Computed values

Calculations on the (10-10) surface of ScPdP in P-62m (22.6 Å film) with PBEsol yield a γ_surf of 1.87 J/m2.

With PET-OMat-S (machine-learned potential), we obtain for tetragonal FePdNi in I4mm (remark: without LO-TO splitting) a highest-frequency Γ mode without LO–TO splitting of 260 cm⁻¹.

Calculations on a Bi-on-Sn substitution (Bi(Sn)) in A15 Ta3Sn (25% Bi-doped) with LDA yield a DOS within ~0.4 eV of E_F of 0.943 states/eV per atom.

Calculations on orthorhombic Nb3SeS in Cmcm with MS2 yield a DOS within ~0.4 eV of E_F of 0.520 states/eV per atom.

Calculations on NaBaBO3 in C2/m with PBEsol yield an a-axis length of 9.550 Å, a lattice parameter b of 5.551 Å, a unit-cell parameter c of 6.160 Å, a ρ of 4.520 g cm⁻³, an avg. NN distance r_NN of 1.778 Å and a lattice parameter β (conventional cell) of 99.58 deg. As measured, NaBaBO3 (C2/m) has a = 9.561, b = 5.561, c = 6.173 Å (diffraction, on the paper's own axes).

With HSE06, we obtain for the (101) surface plane of tetragonal palladium monoselenide in P42/mmc (12.7 Å thick) (remark: doubtful) a calculated bandgap energy of 0.47 eV. Experiment gives bulk PdSe (P42/m) a band gap of 0.2 eV (thermal gap).

Calculations on tetragonal AgCuZn2 in I-4m2 with PET-MAD-S 1.6 (machine-learned potential) yield a cell volume per atom of 14.0 Å³/atom.

With BEEF-vdW, we obtain for the neutral Al vacancy (V(Al)) (site 2 of 3) in rhombohedral In3GaAl3N7 in R3m (42-atom host supercell, chemical potentials taken from the elemental phases) (remark: doubtful: it includes the strain energy of another functional's geometry) a formation energy E_f of 7.71 eV.